Calculated properties

r2SCAN run on YBiV₂O₈ (I-4m2), H substitutional on O (site 2 of 2), 12.5% H (remark: doubtful: differences from other cells or methods may come from unequal k-meshes, smearings or other settings) finished: largest spin moment on one atom = 0.695 μB
LDA run on CrAlSe₃ (Cmc2₁) finished: largest spin moment on one atom = 3.327 μB
HSE03 run on Mo₃VS₃Se₅ (P3m1), Ti substitutional on Mo (site 1 of 3), 1 in 9 finished: largest spin moment on one atom = 1.195 μB
r2SCAN run on Zn₂SSe (P1), neutral antisite Zn on the Se sublattice (site 2 of 3), 36-atom cell finished: largest spin moment on one atom = 0.246 μB
MVS run on Pb₂CoTeO₆ (C2/m) finished: largest spin moment on one atom = 2.747 μB [measured: Pb2CoTeO6 (P21/c): ordered moment 2.43 μB (for Co, at 5 K, by neutron diffraction, on a powder)]
PBEsol run on CaSc₂MoO₆ (R3) finished: largest spin moment on one atom = 1.153 μB
r2SCAN+rVV10 run on Cs₃MnO₃ (P1) finished: largest spin moment on one atom = 3.166 μB
r2SCAN run on CsGdZnTe3 (Cmcm) finished: largest spin moment on one atom = 7.045 μB
rMS-RPBEl run on FeZrBr₆ (C2/m) finished: largest spin moment on one atom = 3.548 μB
r2SCAN run on PuCl₃ (P6₃/m), (0001) surface plane, 4.2 Å film finished: largest spin moment on one atom = 5.004 μB
optB88-vdW run on monoclinic ZrO₂ (P2₁/c), W substitutional on Zr, 1 in 8 (remark: doubtful: differences from other cells or methods may come from unequal k-meshes, smearings or other settings) finished: largest spin moment on one atom = 1.382 μB
r2SCAN run on ScIn₂AlN₄ (P2/m), Zn substitutional on Al, 1 in 4 finished: largest spin moment on one atom = 0.089 μB
r2SCAN+rVV10 run on double perovskite Ba₂CoReO₆ (remark: not the ground state) finished: largest spin moment on one atom = 2.384 μB
rVV10 run on Ge₂VF₈ (C2/m) finished: largest spin moment on one atom = 0.804 μB
r2SCAN+rVV10 run on Sc₂MnTeO₈ (Cmmm) finished: largest spin moment on one atom = 2.639 μB
PBEsol run on MgNi₄O₈ (R-3m) (remark: doubtful: the moment doesn't fit the electron count, so bands are partly filled on this k-mesh) finished: largest spin moment on one atom = 1.436 μB
HSE06 run on Rb2MnI6 (Fm-3m) finished: largest spin moment on one atom = 4.176 μB
r2SCAN run on Cd2HfSnO6 (R3), Bi substituting for Sn, 1 in 4 finished: largest spin moment on one atom = 0.148 μB
HISS run on AgTl₂CrCl₆ (C2/m), (010) surface plane, 10.3 Å film finished: largest spin moment on one atom = 2.850 μB
HSE06 run on LiBa₂RuO₆ (Fm-3m), (110) surface plane, 5.6 Å film finished: largest spin moment on one atom = 0.514 μB
HISS run on BaSrCrO₄ (P2₁/m) finished: largest spin moment on one atom = 1.620 μB
HSEsol run on monoclinic wolframite-type CuWO₄ (remark: not the ground state) finished: largest spin moment on one atom = 0.782 μB [measured: CuWO4 (P-1): ordered moment 0.67 μB (for Cu)]
PBEsol run on monoclinic EuI₂ finished: largest spin moment on one atom = 6.939 μB
OFR2 run on Rb2RuI6 (Fm-3m) finished: largest spin moment on one atom = 1.358 μB
r2SCAN run on cubic BaZrO₃ (Pm-3m), W substitutional on Zr, 1 in 8 (remark: doubtful) finished: largest spin moment on one atom = 0.944 μB
Hartree-Fock run on angelellite (Fe4As2O11) (P-1) (remark: not the ground state) finished: largest spin moment on one atom = 4.545 μB [measured: ordered moment 3.34 μB (for Fe, neutron powder diffraction)]
r2SCAN+rVV10 run on RbKMnF₆ (F-43m), (110) surface plane, 5.9 Å film finished: largest spin moment on one atom = 2.554 μB
HISS run on Ti₄Cr₂C₃N₃ (P3m1), Cl substitutional on C (site 3 of 3), 1 in 12 finished: largest spin moment on one atom = 2.643 μB
HSE12s run on ZrU₃S₄Se₄ (Pm) finished: largest spin moment on one atom = 1.881 μB
PBEsol run on PdCo2Ta4Se12, sheet (remark: doubtful: the moment doesn't fit the electron count, so bands are partly filled on this k-mesh) finished: largest spin moment on one atom = 0.042 μB
PBEsol run on Ba4Ga8PSe15 (P2) (remark: doubtful: the moment doesn't fit the electron count, so bands are partly filled on this k-mesh) finished: largest spin moment on one atom = 0.323 μB
r2SCAN run on LiFePb2O6, (010) film, about 8 Å thick (on the ordered crystal's own axes), with Hf for the outermost Pb finished: largest spin moment on one atom = 3.370 μB